{"compound": "M'-YTaO4", "space_group": "P2/c", "method": "DFT-PBE", "calculated band gap [eV]": 3.99, "measured": "optical gap 5.1 eV (at an unstated temperature, from absorption and luminescence, on a powder)"}
{"compound": "TiSnF8", "space_group": "Cmmm, #65", "method": "vdW-DF-cx", "remark": "doubtful: the cell and its end members may not have kept one structure", "energy of mixing from SnF4 and TiF4 in the I4/mmm structure [meV/atom]": 0.581}
{"compound": "body-centered cubic gold(111) surface", "system": "film 13.1 angstroms in thickness", "method": "EAM (force field)", "surface energy [J/m2]": 0.99, "measured": "Au (fcc, Fm-3m): mean surface energy 1.4 J/m² (solid surface tension)"}
{"compound": "Mg2ZnO3(10-10) surface", "space_group": "P-3m1, #164", "system": "film 5.2 angstroms in thickness", "method": "DFT-PBEsol", "electron affinity [eV]": 4.26}
{"compound": "thallium gallium diselenide(100) surface", "space_group": "I4/mcm, #140", "system": "film 3.9 angstroms in thickness", "method": "DFT-PBE", "ionization energy [eV]": 5.47}
{"compound": "β-manganese monoboride(001) surface", "system": "film 6.1 angstroms in thickness", "method": "DFT-PBEsol", "net moment [μB/atom]": 0.77}
{"compound": "Sn3Ge3N8", "space_group": "R3, #146", "system": "point defect Vac_{N}^× (next to 2 Ge and 1 Sn), supercell size: 28 atoms", "method": "DFT-PBE", "mean outward shift of the defect site's first shell of neighbours [Å]": -0.064, "largest shift of a host atom [Å]": 0.345}
{"compound": "NiCu(110) surface", "space_group": "C2/m, #12", "system": "film 7.1 angstroms in thickness", "method": "WC", "net moment [μB/atom]": 0.22}
{"compound": "BiSbTe3", "space_group": "P21/m", "system": "sheet, 1 layer", "method": "PBE+D3(BJ)", "mean distance to the nearest neighbour [Å]": 3.025, "height between the outermost atoms [Å]": 7.507, "lattice constant a [Å]": 4.291, "lattice constant b [Å]": 7.444}
{"compound": "AuAg", "space_group": "P-6m2", "system": "(11-20) surface, 5.8 Å film", "method": "DFT-PBE", "surface energy [J/m2]": 0.86}
{"compound": "dhcp cobalt", "space_group": "P6_3/mmc, #194", "method": "DFT-r2SCAN", "net moment [μB/atom]": 1.77, "measured": "Co (phase not stated): saturation moment per atom 1.72 μB (saturation moment)"}
{"compound": "Ge2SSe", "space_group": "P2_1/m, #11", "method": "rVV10", "mean spacing of the layers [Å]": 5.495}
{"compound": "TiPtS2Se2", "space_group": "P-3m1, #164", "system": "point defect Fe_{Pt}, site fraction 1/4", "method": "vdW-DF-C09", "density of states within about 0.4 eV of the Fermi level [states/eV per atom]": 0.337, "spin polarisation near the Fermi level [%]": -28.79, "net spin moment of the cell [μB]": 1.38, "largest spin moment on one atom [μB]": 1.343}
{"compound": "tohdite (HAl5O8)", "system": "point defect Sn_{Al} (site 2 of 3), site fraction 1/10", "method": "MS2", "remark": "doubtful: the moment doesn't fit the electron count, so bands are partly filled on this k-mesh", "net spin moment of the cell [μB]": 0.875, "largest spin moment on one atom [μB]": 0.353}
{"compound": "Ta3Nb2C5", "space_group": "Immm", "system": "(010) surface, 8.9 Å film", "method": "DFT-PBEsol", "surface energy [J/m2]": 1.75}
{"compound": "Re3Co", "system": "(10-10) thin film, thickness ≈ 9 Å", "method": "DFT-r2SCAN", "density of states within about 0.2 eV of the Fermi level [states/eV per atom]": 0.837}